{"formula": "alpha-cesium tin iodide", "xc": "PBE", "Voigt-Reuss-Hill Poisson ratio ν_VRH": 0.297, "longitudinal sound speed in the polycrystalline material [km s⁻¹]": 2.444, "polycrystalline transverse sound velocity [km s⁻¹]": 1.314, "θD from elastic constants [K]": 118.4}
{"formula": "ScNbGa2", "sg": "Pmmm", "xc": "PBEsol", "cell volume per atom [Å³ per atom]": 17}
{"formula": "CoAuGa2Al2", "sg": "R-3m", "xc": "MACE-MPA-0 (machine-learned potential)", "polycrystalline shear modulus in the Voigt-Reuss-Hill approximation [GPa]": 33.33, "Young's modulus (Voigt–Reuss–Hill average) [GPa]": 89.18, "elastic modulus C11 [GPa]": 141.8, "elastic modulus C12 [GPa]": 66.71, "elastic modulus C13 [GPa]": 71.10, "elastic modulus C33 [GPa]": 123.5}
{"formula": "Fe3Ag3Ga2", "sg": "Pmmm", "case": "+1.12% [010]/[001] shear strain", "xc": "PBE", "electronic DOS in a window of about ±0.2 eV centered on the Fermi energy [states/eV per atom]": 0.729, "spin polarization near EF [%]": -44.51, "maximum atom-resolved spin moment [μ_B]": 2.599, "E_strain [meV/atom]": 0.343, "shear stress τ [GPa]": 0.668}
{"formula": "CuBaH3", "sg": "Pm-3m", "xc": "PBEsol", "cell volume per atom [Å³ per atom]": 12}
{"formula": "cubic perovskite KPbBr3", "sg": "Pm-3m", "xc": "MACE-MPA-0 (machine-learned potential)", "bulk modulus [GPa]": 20}
{"formula": "Mg3HgSTe3", "sg": "Pmm2", "case": "uniaxial strain ε = -1% along [100]", "xc": "PBE", "direction-averaged hole mass mh (harmonic mean) [m_e]": 0.325}
{"formula": "Ni2InAs", "sg": "Pmn2_1", "xc": "PBEsol", "D(EF) [states/eV per atom]": 0.374}
{"formula": "Co2Cu", "sg": "I4/mcm", "case": "under 6 GPa", "xc": "PBE", "magnetic moment per atom [μB per atom]": 1.1}
{"formula": "gallium nitride (GaN)", "case": "freestanding sheet", "xc": "revPBE+D3", "direction-averaged hole mass mh (harmonic mean) [m_e]": 1.224}
{"formula": "YMnGe", "sg": "Pnma", "lab value": "volume = 19.69 Å³/atom (diffraction)", "xc": "PBE", "cell volume per atom [Å³ per atom]": 19}
{"formula": "CdZnSSe", "sg": "P3m1", "case": "under 2 GPa", "lab value": "Cd0.5Zn0.5S0.5Se0.5 (wurtzite, P63mc): band gap = 2.45 eV (film, 300 K, optical transmission)", "xc": "PBE+D3(BJ)", "calculated minimum direct band gap [eV]": 0.727}
{"formula": "ordered In0.75Al0.25As", "sg": "Cm", "case": "biaxial ε∥ = -1%, (001) plane", "xc": "HSE06@PBE", "calculated minimum direct band gap [eV]": 0.889}
{"formula": "In9Ga3Se6TeS5", "sg": "P31m", "case": "-3% biaxial (0001) strain at constant perpendicular cell length", "xc": "PBE+D3(BJ)", "calculated minimum direct band gap [eV]": 1.047}
{"formula": "MnFe2CoNi8", "sg": "Pmmm", "xc": "MACE-MPA-0 (machine-learned potential)", "lowest zone-centre optic mode frequency (negative when imaginary) [cm⁻¹]": 109.4}
{"formula": "Y2CdS4 thiospinel", "case": "+3% biaxial (001) strain at constant perpendicular cell length", "xc": "r2SCAN", "direction-averaged hole mass mh (harmonic mean) [m_e]": 0.636, "E_strain [meV/atom]": 19.75, "average in-plane stress (σxx + σyy)/2 (tensile > 0) [GPa]": 3.910}